DFT results

HfCdMgO₄ (Imma, orthorhombic) by MACE-MPA-0 (machine-learned potential) -> formation energy -2.72 eV/atom
Cu3AsS3Se (Cm), -0.75% biaxial strain in the (010) plane by MACE-MPA-0 (machine-learned potential) -> average volume per atom 19.3 Å³/atom
HfCu₂Cs₂Te₄ (C222, orthorhombic) by rSCAN -> harmonic average of the effective mass of holes over crystal directions 0.986 m_0
Pb2CdS3 (I4/mmm), +1.5% biaxial strain in the (110) plane, other dimensions held by DFT-LDA -> calculated VBM–CBM gap 0.00 eV
Co₂NbTiSi₄ (P4̄m2, tetragonal) by r²SCAN -> formation energy -0.32 eV/atom
SnSi₆C₂Ge₅ (R3m, rhombohedral), at 3 GPa by r²SCAN -> density of states within about 0.4 eV of the Fermi energy 0.060 states/eV per atom
CoPt₂W (Cmcm, orthorhombic), at 2 GPa by GGA-PBEsol -> magnetization M 0.10 Bohr magnetons per atom
CuSc₂S (Cmcm, orthorhombic) by r²SCAN -> average volume per atom 17.8 Å³/atom
SnGe₆Se₃Te₄ (R3m, rhombohedral) by rev-vdW-DF2 -> calculated VBM–CBM gap 0.26 eV
Nb6C (P-31m) by DFT-LDA -> formation energy 0.04 eV/atom
Pt₂Zr₂Te₃Se₅ (Pm, monoclinic), +1.6% uniaxial strain along [010], other dimensions held by rev-vdW-DF2 -> density of states within about 0.4 eV of the Fermi energy 0.262 states/eV per atom, E_strained − E_unstrained 2.119 meV per atom, uniaxial tensile stress (negative in compression) 1.758 GPa
Ag₂CuFr₃P₂ (C2/m, monoclinic) by PET-MAD-S 1.6 (machine-learned potential) -> average volume per atom 32.4 Å³/atom
L10 MnRh, on the lattice of PtMn by WC -> magnetization M 0.00 Bohr magnetons per atom
Ba2PdTe (R-3m) by MACE-MPA-0 (machine-learned potential) -> G_VRH 15.24 GPa, VRH Young's modulus 38.57 GPa, stiffness matrix element C11 46.12 GPa, stiffness matrix element C12 15.81 GPa, stiffness matrix element C13 18.26 GPa, stiffness matrix element C33 49.67 GPa
K₄CuAgSbBi (Cm, monoclinic), +1.5% uniaxial strain along [001], other dimensions held by GGA-PBEsol -> average electron effective mass 0.24 m_0
Sc3Ga (Pm-3m) by SevenNet-0 (machine-learned potential) -> formation energy -0.35 eV/atom
Sn₂Ag₂La (I4/mmm, tetragonal) by PET-OMat-S (machine-learned potential) (remark: without LO-TO splitting) -> highest Γ-point phonon frequency 183 cm⁻¹
Ni₄Fe₃W (I4/mmm, tetragonal) by MACE-MPA-0 (machine-learned potential) -> lowest optical-branch frequency at the BZ center (negative for an imaginary mode) 122.8 cm⁻¹
K2SI3Br3 (Fmm2) by GGA-PBEsol -> average volume per atom 33.3 Å³/atom
PtHgF6 (R-3), -1.6% uniaxial strain along [0001] by r²SCAN -> calculated VBM–CBM gap 2.28 eV
AlGa₂As₃ (Cm, monoclinic) by MACE-MPA-0 (machine-learned potential) -> polycrystalline transverse sound velocity 2.668 km/s, Debye temperature derived from elastic moduli 309.2 K
GaCoFeRu (F4̄3m, cubic) by r²SCAN -> density of states within about 0.2 eV of the Fermi energy 0.554 states/eV per atom, average Fermi velocity 3.260 10⁵ m/s, spin polarisation near the Fermi level -37.80 %, largest on-site spin moment 3.061 μ_B
MgHgSi2P4 (I-4) by DFT-LDA -> calculated minimum direct band gap 1.459 eV
Ti3VN4 (Cmmm), -2.25% biaxial strain in the (001) plane by r²SCAN -> length of lattice vector a 5.803 Å, unit cell dimension b 8.226 Å, lattice parameter c 3.022 Å, crystal density 5.769 g/cm3, mean nearest-neighbour (NN) spacing 2.056 Å, shortest Ti–X distance (X in the first shell) 2.057 Å
RuCoBr₆ (C2/m, monoclinic) by r2SCAN+rVV10 -> density of states within about 0.2 eV of the Fermi energy 0.210 states/eV per atom, spin polarisation near the Fermi level 26.66 %, largest on-site spin moment 2.520 μ_B
Sr₄SeTe₃ (Cmmm, orthorhombic), +2.4% uniaxial strain along [100], other dimensions held by GLLB-SC -> calculated minimum direct band gap 3.559 eV
MoFeCa₂O₆ (Fm3̄m, cubic) by mBEEF -> formation energy -2.50 eV/atom
V2MnAl (P42/mmc) by r²SCAN -> average volume per atom 12.6 Å³/atom
NiSiP₂ (P4̄m2, tetragonal) by MACE-MPA-0 (machine-learned potential) -> lowest optical-branch frequency at the BZ center (negative for an imaginary mode) 112.9 cm⁻¹
Mn₂P₂O₇ (P2₁/c, monoclinic) by GGA-PBEsol -> average volume per atom 11.3 Å³/atom; vs measured: Mn2P2O7 (C2/m): volume 11.45 Å³/atom (diffraction)
BiIn₃Ag₁₂ (Im3̄m, cubic), -1.2% uniaxial strain along [001] by r²SCAN -> average volume per atom 18.9 Å³/atom
SnPb₂S₃ (Pmmn, orthorhombic), +0.5% biaxial strain in the (001) plane by DFT-LDA -> E_strained − E_unstrained 0.689 meV per atom, average in-plane stress (tensile positive) 0.856 GPa